DFT results

compound & space group & functional & remark & result & measured \\
\hline
K3AuO & Pm-3m & HSE06 hybrid DFT & - & computed minimum direct band gap 1.53 eV & - \\
Sc₄In₂O₉ & P-3c1, no. 165 & HSE06 hybrid DFT & - & computed minimum direct band gap 5.52 eV; computed band-gap energy (incl. SOC) 5.36 eV & - \\
Bi₂CdO₄ & I4₁/amd, no. 141 & HSE06 hybrid DFT & - & computed minimum direct band gap 4.28 eV; computed band-gap energy (incl. SOC) 4.14 eV; density ρ 7.77 g/cc; energy relative to competing phases -17 meV per atom & - \\
Ba3Mn2O8 & R-3m & r2SCAN+U & - & computed minimum direct band gap 2.17 eV; computed band-gap energy (incl. SOC) 2.12 eV & - \\
ScGaS3 & Cmc21 & HSE06+D3 & - & computed minimum direct band gap 2.62 eV; density ρ 3.35 g/cc; energy relative to competing phases 16 meV per atom & - \\
Y3GaO6 & Cmc21 & HSE06 hybrid DFT & - & computed minimum direct band gap 5.60 eV; density ρ 5.44 g/cc; energy relative to competing phases 6 meV per atom & band gap = 5.49 eV (powder, UV-visible absorption) \\
HfSi₂O₆ & C2/c, no. 15 & HSE06 hybrid DFT & - & computed minimum direct band gap 7.48 eV; computed band-gap energy (incl. SOC) 7.44 eV; density ρ 4.78 g/cc; energy relative to competing phases 44 meV per atom & - \\
Pr₂SiO₄(CN₂) & P-1, no. 2 & r2SCANh & 4f levels left out & computed minimum direct band gap 5.05 eV; computed band-gap energy (incl. SOC) 5.00 eV & - \\
Ge3As2Te6 & R-3m & HSE06 hybrid DFT & - & computed minimum direct band gap 0.54 eV & - \\
La₄Ga₂O₉ cuspidine & - & HSE06 hybrid DFT & - & computed minimum direct band gap 5.33 eV & - \\
chalcopyrite silver indium ditelluride & - & r2SCAN meta-GGA & - & computed minimum direct band gap 0.55 eV & smallest direct gap = 1.12 eV (300 K, absorption) \\
Ca2MoO4 & Pbca & HSE06 hybrid DFT & - & computed minimum direct band gap 1.79 eV; density ρ 4.36 g/cc; energy relative to competing phases 40 meV per atom & - \\
In3GaN4 & Cm & HSE06 hybrid DFT & - & computed minimum direct band gap 1.06 eV; density ρ 6.79 g/cc; energy relative to competing phases 102 meV per atom & - \\
α-GeSe & Pnma & HSE06 hybrid DFT & - & computed minimum direct band gap 1.41 eV & smallest direct gap = 1.15 eV (single crystal, room-temperature absorption) \\
zinc-blende magnesium monosulfide & - & r2SCANh & - & computed minimum direct band gap 4.73 eV; density ρ 2.07 g/cc; energy relative to competing phases 32 meV per atom & MgS (cubic, Fm-3m): density = 2.68 g/cm³ (298 K) \\
Y₂O₂Se (yttrium oxyselenide) & P-3m1, no. 164 & HSE06 hybrid DFT & - & computed minimum direct band gap 3.42 eV & - \\
CaGe₂O₅ & P-1, no. 2 & HSE06 hybrid DFT & - & computed minimum direct band gap 4.64 eV; computed band-gap energy (incl. SOC) 4.61 eV; density ρ 4.82 g/cc; energy relative to competing phases 3 meV per atom & CaGe2O5 (phase not stated): density = 4.86 g/cm³ \\
MgZrO₃ (magnesium zirconium trioxide) & R-3, no. 148 & HSE06 hybrid DFT & - & computed minimum direct band gap 6.24 eV & - \\
Ca₅TaN₅ & Pbcm, no. 57 & HSE06 hybrid DFT & - & computed minimum direct band gap 2.58 eV & - \\
CuV₂O₆ (copper(II) metavanadate) & P-1, no. 2 & HSE06 hybrid DFT & - & computed minimum direct band gap 3.79 eV; density ρ 3.67 g/cc; energy relative to competing phases 2 meV per atom & - \\
Cu2CdGeTe2S2 & C2 & HSE06 hybrid DFT & - & computed minimum direct band gap 1.09 eV; computed band-gap energy (incl. SOC) 1.01 eV & - \\
BiScSe & Pnma, no. 62 & HSE06 hybrid DFT & - & computed minimum direct band gap 0.27 eV & - \\
ErSiO & R-3m, no. 166 & HSE06 hybrid DFT & 4f levels left out & computed minimum direct band gap 1.63 eV; computed band-gap energy (incl. SOC) 1.20 eV & - \\
Tl₂CdGeTe₄ & I-42m, no. 121 & HSEsol & - & computed minimum direct band gap 0.65 eV; computed band-gap energy (incl. SOC) 0.47 eV; density ρ 7.43 g/cc; energy relative to competing phases -4 meV per atom & - \\